- PbSnS2 (Pmm2): MACE-MPA-0 (machine-learned potential) (remark: without LO-TO splitting) highest zone-center phonon frequency 138 cm⁻¹
- VZr2N3 (P-3m1): PET-OMAD-S (machine-learned potential) (remark: without LO-TO splitting) highest zone-center phonon frequency 571 cm⁻¹
- MgZr2O5 (Cmcm): rigid-ion Morse (force field) (remark: without LO-TO splitting) highest zone-center phonon frequency 899 cm⁻¹
- HfW (Cmmm): DFT-PBEsol (remark: without LO-TO splitting) highest zone-center phonon frequency 156 cm⁻¹
- B2 RuAl (Pm-3m), +1% biaxial strain in the (001) plane: MACE-MPA-0 (machine-learned potential) (remark: without LO-TO splitting) highest zone-center phonon frequency 278 cm⁻¹
- Hf3NbC2N2 (Cm): PET-MAD-S 1.6 (machine-learned potential) (remark: without LO-TO splitting) highest zone-center phonon frequency 645 cm⁻¹
- PbSb2O6-type SrSb2O6 (P-31m), -3.6% biaxial (0001) strain at constant perpendicular cell length: DFT-PBE (remark: without LO-TO splitting) highest zone-center phonon frequency 675 cm⁻¹
- HgP4 (P2_1/c): DFT-PBEsol (remark: without LO-TO splitting) highest zone-center phonon frequency 461 cm⁻¹
- Ba2ZrSnO6 (P4/mmm): MACE-MPA-0 (machine-learned potential) (remark: without LO-TO splitting) highest zone-center phonon frequency 687 cm⁻¹
- rock-salt InAs: DFT-PBEsol (remark: without LO-TO splitting) highest zone-center phonon frequency 122 cm⁻¹ [lab value: InAs (F-43m): highest zone-centre phonon = 214.8 cm⁻¹]
- ordered W0.5Mo0.5SSe (P-6m2), under biaxial strain of -1.2% in the (0001) plane: GFN1-xTB (tight binding) (remark: doubtful: it relaxed to a cell whose proportions differ from the given one's by over 8%; without LO-TO splitting) highest zone-center phonon frequency 444 cm⁻¹
- HfSiGe2 (P-4m2): DFT-PBE (remark: without LO-TO splitting) highest zone-center phonon frequency 318 cm⁻¹
- CGeSi14 (P-42m): PET-OMAD-S (machine-learned potential) (remark: without LO-TO splitting) highest zone-center phonon frequency 618 cm⁻¹
- TaNb2MoC3 (R3m): MACE-MPA-0 (machine-learned potential) (remark: without LO-TO splitting) highest zone-center phonon frequency 594 cm⁻¹
- Co3O4 (Fd-3m), under biaxial strain of +4.5% in the (001) plane: CHGNet 0.3.0 (machine-learned potential) (remark: without LO-TO splitting) highest zone-center phonon frequency 385 cm⁻¹ [lab value: unstrained Co3O4 (spinel, Fd-3m): highest zone-centre phonon = 694 cm⁻¹ (powder, Raman spectroscopy)]
- CdCu3S2Se2 (P3m1): PET-OMAD-S (machine-learned potential) (remark: without LO-TO splitting) highest zone-center phonon frequency 324 cm⁻¹
- ordered NaAuTe0.5Se0.5 (P4mm), under 1 GPa pressure: PET-MAD-S 1.6 (machine-learned potential) (remark: without LO-TO splitting) highest zone-center phonon frequency 173 cm⁻¹
- 2H graphite (C), +1.12% shear, axes [1-100] and [11-20]: rVV10 (remark: without LO-TO splitting) highest zone-center phonon frequency 1560 cm⁻¹ [lab value: unstrained C (hexagonal graphite, P63/mmc): highest zone-centre phonon = 1588 cm⁻¹ (298 K, E1u mode, infrared-active, infrared reflectance)]
- YSc2N3 (Immm): PET-OMAD-S (machine-learned potential) (remark: without LO-TO splitting) highest zone-center phonon frequency 552 cm⁻¹
- Y3Sc4AlN8 (Pm): PET-OMat-S (machine-learned potential) (remark: without LO-TO splitting) highest zone-center phonon frequency 651 cm⁻¹
- PbMgSeTe (R3m), at the lattice parameters of PbCdSeTe: DFT (r2SCAN) (remark: without LO-TO splitting) highest zone-center phonon frequency 190 cm⁻¹
- Ga2AlAs3 (P3m1): PBE+D4 (remark: without LO-TO splitting) highest zone-center phonon frequency 372 cm⁻¹
- CuAgCl2 (P4/mmm), at the lattice parameters of NaAgCl2: PET-MAD-S 1.6 (machine-learned potential) (remark: without LO-TO splitting) highest zone-center phonon frequency 168 cm⁻¹
- ThGa2 (I4_1/amd), under biaxial strain of -0.8% in the (001) plane: MACE-MPA-0 (machine-learned potential) (remark: without LO-TO splitting) highest zone-center phonon frequency 260 cm⁻¹
- rock-salt HfN: DFT (r2SCAN) (remark: without LO-TO splitting) highest zone-center phonon frequency 493 cm⁻¹
- In2GaAlAs4 (P-4m2), on the lattice of In2GaAlSb4: DFT-PBEsol (remark: without LO-TO splitting) highest zone-center phonon frequency 282 cm⁻¹
- Na6SbBi (P-6m2): PET-MAD-S 1.6 (machine-learned potential) (remark: without LO-TO splitting) highest zone-center phonon frequency 199 cm⁻¹
- CoCu (Pm-3m): DFT-PBEsol (remark: without LO-TO splitting) highest zone-center phonon frequency 281 cm⁻¹
- KCdSb (P4/nmm), under uniaxial strain of -1.5% in the [110] direction: AM05 (remark: without LO-TO splitting) highest zone-center phonon frequency 144 cm⁻¹
- GaSe, sheet, +1.6% biaxial strain in its plane: MACE-MPA-0 (machine-learned potential) (remark: without LO-TO splitting) highest zone-center phonon frequency 275 cm⁻¹
- beta-PbO2 (P4_2/mnm): PW91 (remark: without LO-TO splitting) highest zone-center phonon frequency 570 cm⁻¹ [lab value: highest zone-centre phonon = 653 cm⁻¹ (Raman)]
- ScGaAl2O6 (R3): DFT-PBE (remark: without LO-TO splitting) highest zone-center phonon frequency 675 cm⁻¹